Simulation summary

crystal & symmetry & case & theory & remark & result & experimental value \\
\hline
orthorhombic ordered Hf0.25Ti0.75O2 & Cmmm & +0.5% biaxial strain in the (001) plane & GGA-PBEsol & - & maximum first-shell Ti–neighbour separation r_max 2.025 Å; ε⊥ (normal to the (001) plane) -0.314 % & - \\
wurtzite mercury selenide & - & - & GGA-PBEsol & doubtful & elastic constant C44 11.54 GPa; νH 0.379; speed of sound (longitudinal, polycrystalline) 2.934 km/s; transverse sound velocity vt of the polycrystalline aggregate 1.295 km/s; Debye temperature derived from elastic moduli 141.6 K & HgSe (F-43m): Poisson's ratio = 0.361 (isotropic average of measured elastic constants), Debye temperature = 151 K (from elastic constants, 10 MHz pulse-echo elastic constants) \\
monoclinic GaScYN3 & Cm & -1% biaxial strain in the (001) plane & GGA-PBEsol & - & CBM effective mass 0.26 m_0 & - \\
rhombohedral Zr5C2N3 & R-3m & - & MACE-MPA-0 (machine-learned potential) & - & Hill shear modulus 167.7 GPa; VRH Young's modulus 413.6 GPa; elastic constant C11 478.7 GPa; elastic constant C12 148.2 GPa; elastic constant C13 153.6 GPa; elastic constant C33 454.7 GPa & - \\
hexagonal Co4GdB & P6/mmm & - & PBE+U & - & lattice parameter a 5.043 Å; lattice parameter c 6.824 Å & a = 5.034 Å (CeCo4B type, 298 K) \\
monoclinic AlB5N4As2 & Cm & - & PET-OMAD-S (machine-learned potential) & - & atomic volume 12 A^3/atom & - \\
orthorhombic PbHg2P2 & Cmcm & - & GGA-PBEsol & - & atomic volume 23 A^3/atom & - \\
orthorhombic Co2Sc2Sr4O9 & Fmmm & - & PBE+U & - & atomic volume 15 A^3/atom & - \\